First-principles data

* MgZnO2 [P3m1], +2% biaxial strain in the (0001) plane: r²SCAN unit-cell parameter a 3.325 Å, c-axis length 10.02 Å, theoretical density 4.214 g/cm^3, mean distance to the closest neighbouring atom 1.985 Å, shortest O nearest-neighbour distance 1.977 Å, maximum first-shell O–neighbour separation r_max 2.010 Å
* GaAl2PAs2 [P3m1], at 2 GPa: r²SCAN unit-cell parameter a 3.933 Å, c-axis length 9.625 Å, theoretical density 3.922 g/cm^3, mean distance to the closest neighbouring atom 2.393 Å, shortest Ga nearest-neighbour distance 2.420 Å, maximum first-shell Ga–neighbour separation r_max 2.431 Å
* Ru3PtAl4 [Pmmm]: r²SCAN unit-cell parameter a 3.038 Å, unit-cell edge length b 4.199 Å, c-axis length 8.421 Å, theoretical density 9.369 g/cm^3, mean distance to the closest neighbouring atom 2.559 Å
* InSiTe3 [P-31m], -1.6% uniaxial strain along [1-100]: HSE06+D3 unit-cell parameter a 6.974 Å, c-axis length 7.323 Å, theoretical density 5.604 g/cm^3, mean distance to the closest neighbouring atom 2.554 Å, shortest In nearest-neighbour distance 2.975 Å, maximum first-shell In–neighbour separation r_max 3.009 Å
* InAlPAs [P3m1], at 1 GPa: r²SCAN unit-cell parameter a 4.066 Å, c-axis length 6.685 Å, theoretical density 4.298 g/cm^3, mean distance to the closest neighbouring atom 2.427 Å, shortest Al nearest-neighbour distance 2.358 Å, maximum first-shell Al–neighbour separation r_max 2.474 Å
* Mg2CoSn [P63/mmc], +1% uniaxial strain along [11-20]: r²SCAN unit-cell parameter a 4.389 Å, c-axis length 8.642 Å, theoretical density 5.176 g/cm^3, mean distance to the closest neighbouring atom 2.677 Å, shortest Co nearest-neighbour distance 2.533 Å, maximum first-shell Co–neighbour separation r_max 2.968 Å
* AlB2P3 [P3m1]: GGA-PBEsol unit-cell parameter a 3.362 Å, c-axis length 17.38 Å, theoretical density 2.763 g/cm^3, mean distance to the closest neighbouring atom 2.031 Å, shortest B nearest-neighbour distance 1.967 Å, maximum first-shell B–neighbour separation r_max 2.042 Å
* sinoite (disilicon dinitride oxide), -1.5% uniaxial strain along [001]: r²SCAN unit-cell parameter a 8.906 Å, unit-cell edge length b 5.509 Å, c-axis length 4.783 Å, theoretical density 2.836 g/cm^3, mean distance to the closest neighbouring atom 1.660 Å, shortest O nearest-neighbour distance 1.626 Å [measured: Si2N2O (Cmc21): a = 8.871, b = 5.491, c = 4.85 Å (diffraction, on the paper's own axes); unstrained Si2N2O (orthorhombic, Cmc21): density = 2.81 g/cm³ (theoretical density)]